First-principles data

wolframite-type MoMgO4 | rMS-RPBEl | calculated largest gap near E_F: 2.762 eV | calculated energy of the lowest unoccupied state relative to the highest occupied state: 2.762 eV [expt.: MoMgO4 (C2/m): optical gap 4.97 eV (the energy at which the edge's Urbach tails converge, from 100 to 500 K, by optical absorption, on a single crystal)]
cesium potassium zinc antimonide Cs2K2ZnSb2 (space group R-3m), As incorporated on the Sb sublattice (As_Sb), sublattice concentration 1/8 | PET-OMat-S (machine-learned potential) | substitution energy E_sub: 0.03 eV
intermetallic Mg6PtGa2 (space group P31m), Sn incorporated on the Mg sublattice (Sn_Mg) (13-fold site), sublattice concentration 1/36 | optPBE-vdW | D(E) averaged from about 0.4 eV below to about 0.4 eV above E_F: 0.361 states/eV per atom
CsRbPb2Bi2 (space group Imm2), (010) surface, 14.0 Å film | HSE06 hybrid DFT | VBM depth below vacuum: 3.72 eV
AcAt3 (space group P63/m) | DFT (PBEsol) | wavenumber of the lowest-lying optical phonon at the Brillouin zone centre (negative if imaginary): 40.05 cm-1
scandium titanium oxide Sc2TiO5 (space group Cmcm), (010) slab, 10.2-Å-thick slab | HSE12s | E_vac − E_CBM: 2.88 eV
ruthenium nitride RuN2 (space group Pnnm), (001) slab, 5.3-Å-thick slab | r2SCAN meta-GGA | calculated E_g: 0.00 eV
Ag3Cu2 (space group P4/mmm), (101) surface, 11.1 Å film | r2SCAN meta-GGA | γ_surf: 1.27 J/m²